Computed values

WMoTe4 (space group Pm) by optB88-vdW => theoretical band gap 0.00 eV
BiSbSTe2 (space group Cm) by hybrid DFT (HSE06) => theoretical band gap 0.90 eV
orthorhombic SnSi3 (space group Cmcm), (0 0 1) surface plane, d_slab = 4.0 Å, hydrogen termination by HSE06@PBE => theoretical band gap 2.74 eV
rhombohedral Al2NP (space group R3m), (11-20) surface plane, 5.2 Å slab by HSE06+D3(BJ) => theoretical band gap 1.65 eV
Ga4CO4 (space group Cmc21) by HSE06@PBE => theoretical band gap 4.19 eV
Mo3NbV2S12, sheet by DFT (LDA) => theoretical band gap 0.00 eV
TiRuO4 (space group Cmmm) by hybrid DFT (HSE06) => theoretical band gap 0.00 eV
MgCd4SSe4 (space group Imm2), (100) surface, 8.5 Å film by PBE+D3 => theoretical band gap 1.79 eV
rhombohedral cesium hexafluoroantimonate (CsSbF6) (space group R-3), (11-20) surface plane, 8.2 Å slab by HSE06@PBE => theoretical band gap 7.55 eV
orthorhombic MoMn (space group Cmmm) by DFT (PBE) => theoretical band gap 0.00 eV
orthorhombic hafnium germanate (HfGeO4) (space group Pmn2_1) by HSE06@PBE => theoretical band gap 5.65 eV
monoclinic Sb2OTe2 (space group C2/m) by PBE+D3 (remark: doubtful: so small a gap may close between the k-points) => theoretical band gap 0.05 eV
tetragonal titanium tetrafluoride (TiF4) (space group I4/mmm) by MS2 => theoretical band gap 3.37 eV
In2TeSe (space group Cm), sheet, 2 layers by DFT (LDA) => theoretical band gap 0.78 eV
RuGe2, (111)-cut slab, roughly 14 angstroms thick by LDA (VWN) => theoretical band gap 0.00 eV
triclinic GaAl4AsSb4 (space group P1), (0 1 0) surface plane, 4.3 Å slab by HSE06@PBE => theoretical band gap 2.06 eV
InGa3Te2SeS, 2D slab by PBE+D3(BJ) => theoretical band gap 1.15 eV
trigonal WSSe (space group P-3m1), 2D slab, number of layers: 1 by DFT (PBE) => theoretical band gap 1.84 eV; vs measured: WSSe (P3m1): optical gap 1.9 eV (film, 1 layer, 0 K, photoluminescence)
W4TeSe7, 2D slab by DFT (PBEsol) => theoretical band gap 1.55 eV
Ga4Te3Se, 2D slab by HSE06@PBE => theoretical band gap 2.05 eV
cubic AgPb (space group Pm-3m), (1 1 0) surface plane, 12.9 Å slab by WC => theoretical band gap 0.00 eV
monoclinic VPtSe2Te2 (space group Cm), 2D slab, 2-layer stack by PBE+D3(BJ) => theoretical band gap 0.00 eV
trigonal ZrCrCN (space group P3m1), (11-20) surface plane, 9.1 Å slab by DFT (PBEsol) => theoretical band gap 0.00 eV
monoclinic Mo2SiGe (space group P2_1) by DFT (PBEsol) => theoretical band gap 0.00 eV
monoclinic WMoS2Te2 (space group Cm), 2D slab, 2-layer stack by r²SCAN+rVV10 => theoretical band gap 1.02 eV
lithium zinc nitride (LiZnN), (110)-cut slab, approximately 10 Å thick, with In on the outermost Li sites by HSE06@PBE => theoretical band gap 1.74 eV
zinc-blende cadmium sulfide (space group F-43m), (1 1 0) surface plane, 10.3 Å slab by HSE06@PBE => theoretical band gap 2.42 eV; vs measured: bulk CdS (sphalerite, F-43m): band gap 2.42 eV (298 K)
Fe3Ir4In (space group Pmmm) by DFT (PBEsol) => theoretical band gap 0.00 eV
AgAlO2 (space group P63/mmc) by PW91 => theoretical band gap 1.61 eV; vs measured: AgAlO2 (orthorhombic β, Pna21): band gap 2.95 eV
θ-Al2O3 (space group C2/m) by PBE0@PBE => theoretical band gap 7.09 eV; vs measured: band gap 7.4 eV (θ)
orthorhombic WMoO6 (space group Imma) by HSE06@PBE => theoretical band gap 1.83 eV
rock-salt BaO (space group Fm-3m) by DFT (r2SCAN) => theoretical band gap 2.40 eV; vs measured: band gap 4.0 eV (rocksalt)